First-principles data

compound; space group; case; method; net magnetization [μB per atom]; experimental value
Co3Ge2; P-6m2; (11-20) surface, 5.8 Å film; PBEsol; 0.53; -
fcc Co; -; (111) facet, 4.0 Å thick; LDA (VWN); 1.64; -
NiFe; C2/m; -; vdW-DF-C09; 1.58; Fe0.5Ni0.5 (alloy, Fm-3m): saturation moment per atom 1.69 μB (experimental value quoted from Swartzendruber et al.)
FePt; R-3m; (11-20) surface, 6.7 Å film; PBEsol; 1.69; -
WZrSi2; -; (010) film, about 10 Å thick (on the ordered crystal's own axes), with V for the outermost Zr; r2SCAN; 0.53; -
Rh₂Co₄Ni; Imm2; (100) facet, 6.5 Å thick; PBE; 1.27; -
CoNiCu; Imm2; (100) facet, 3.7 Å thick; optB88-vdW; 0.82; -
CoCu3; C2/c; -; PBEsol; 0.36; -
Fe3Ni2; C2/m; (110) surface, 11.3 Å film; PBEsol; 1.76; -
MgMnMo₂N₄; P3̄m1; (112̄0) facet, 4.3 Å thick; r2SCAN; 0.49; -
Ni₂Cu₃; C2/m; (001) facet, 10.6 Å thick; PW91; 0.09; -
TaFe3; Fm-3m; -; PBE; 1.26; -